DFT results

In8P3As5 (Amm2) (Amm2-type order, 54% pairs of dissimilar atoms) was studied in HSE06, where its calculated VBM–CBM gap equals 0.7 eV.

Within PBEsol, AlF3 (Pm-3m) ((111) biaxial strain, ε = +0.75%) is found to have a calculated Eg (direct) of 8.295 eV. Measurements on unstrained AlF3 (R-3c) find a band gap of 11.0 eV (approximate value).

Within MACE-MPA-0 (machine-learned potential), Sn7C (Cm) is found to have a ΔHf of 0.4 eV atom⁻¹.

Cd2PI (P3m1) ((0001) biaxial strain, ε = -1.6%) was studied in LDA, where its E_strain equals 5.254 meV/atom and its mean in-plane stress (negative in compression) equals -1.791 GPa.

Within PBEsol, GaAlPSb (P3m1) (remark: without LO-TO splitting) is found to have a maximum zone-center phonon frequency (no LO-TO splitting) of 416 1/cm.

Within PBE, HgSbS2 (R-3m) is found to have a ΔHf of -0.1 eV atom⁻¹.

Within LDA, Al3AsSb2 (P3m1) is found to have a mean atomic volume of 26 Å^3/atom.

BaHfS3 (P4mm) was studied in HSE06@PBE, where its calculated Eg (direct) equals 1.928 eV.

IrRh2Sn (I4/mmm) (+3.6% uniaxial strain along [001]) was studied in r2SCAN, where its mean density of states in a window of roughly ±0.2 eV centred on EF equals 1.149 states/eV per atom, its mean Fermi speed equals 2.344 10⁵ m/s, its E_strain equals 13.97 meV/atom and its applied uniaxial stress (σ > 0 for tension) equals 8.274 GPa.

Within PBEsol, Ta3WC4 (Pm-3m) is found to have a mean density of states in a window of roughly ±0.2 eV centred on EF of 0.345 states/eV per atom, a Voigt–Reuss–Hill shear modulus of 239.8 GPa, a VRH-averaged elastic modulus E of 587.7 GPa, an elastic stiffness c11 of 836.7 GPa, an elastic stiffness c12 of 116.7 GPa and an elastic stiffness c44 of 181.7 GPa.

Within Buckingham (force field), rutile TiO2 (P42/mnm) is found to have a mean atomic volume of 10 Å^3/atom. Measurements on TiO2 (P42/mnm) find a volume of 10.40 Å³/atom (diffraction).

MgZnO2 (R-3m) (+2.4% uniaxial strain along [0001]) was studied in MACE-MPA-0 (machine-learned potential), where its E_strain equals 4.542 meV/atom and its applied uniaxial stress (σ > 0 for tension) equals 6.150 GPa.

TiPd4AlI2 (Imm2) ((001) biaxial strain, ε = +1.2%) was studied in PBE+D3(BJ), where its mean density of states in a window of roughly ±0.2 eV centred on EF equals 0.689 states/eV per atom, its E_strain equals 1.240 meV/atom and its mean in-plane stress (negative in compression) equals 0.947 GPa.

Within MACE-MPA-0 (machine-learned potential), InAlPAs (R3m) ([1-100], [0001] shear strain component = +4.5%) (remark: without LO-TO splitting) is found to have a maximum zone-center phonon frequency (no LO-TO splitting) of 366 1/cm.

Al2Au (I4/mcm) (constrained to the Al2Cu lattice) was studied in r2SCAN, where its calculated VBM–CBM gap equals 0.0 eV. When unstrained Al2Au (Fm-3m) is measured, the band gap is 0 eV (a metal, no gap).

Ti2Sn3O10 (P-421m) was studied in rigid-ion Morse (force field), where its Voigt–Reuss–Hill shear modulus equals 122.3 GPa, its VRH-averaged elastic modulus E equals 308.5 GPa, its configurational energy (Cmm2 ordering taken as zero) equals 4.209 meV/atom, its Poisson's ratio (Voigt–Reuss–Hill average) equals 0.261, its speed of sound (longitudinal, polycrystalline) equals 7.972 km/s and its isotropic aggregate VS equals 4.532 km/s.

Within WC, RbNaCO3 (P3m1) is found to have a calculated Eg (direct) of 3.133 eV.

Within MACE-MPA-0 (machine-learned potential), In2AlP2As (P3m1) is found to have an elastic stiffness c44 of 23.82 GPa, a Poisson's ratio (Voigt–Reuss–Hill average) of 0.322, a HV (empirical estimate) of 4.400 GPa, a speed of sound (longitudinal, polycrystalline) of 5.085 km/s, an isotropic aggregate VS of 2.605 km/s and a θD from elastic constants of 295.7 K.

MgZn2O3 (P63mc) was studied in PBEsol, where its mean atomic volume equals 12 Å^3/atom.

B2 TiPt was studied in PBE, where its calculated density equals 12.55 g/cc, its mean nearest-neighbour distance equals 2.753 Å, its unit-cell parameter a equals 3.179 Å and its average distance from the Ti site to its 8 nearest neighbors equals 2.753 Å. In the lab, it shows a = 3.192 Å (B2).

Within GFN1-xTB (tight binding), Al3P2As (Cc) is found to have a Voigt–Reuss–Hill shear modulus of 35.25 GPa and a VRH-averaged elastic modulus E of 90.51 GPa.

Ba2ZrRuO6 (Fm-3m) (constrained to the Ba2TiRuO6 lattice) was studied in PBEsol, where its incompressibility equals 246 GPa.

Within r2SCAN, BaSrRu2O6 (Imm2) (pressure: 10 GPa) is found to have a mean density of states in a window of roughly ±0.2 eV centred on EF of 0.233 states/eV per atom, a spin polarization around the Fermi energy of -90.57 % and a highest spin moment of any atom of 1.399 Bohr magnetons.

Al2AsSb (P-4m2) (+3% biaxial strain in the (001) plane, other dimensions held) was studied in SevenNet-l3i5 (machine-learned potential), where its lowest zone-centre optic mode frequency (negative when imaginary) equals 86.35 1/cm.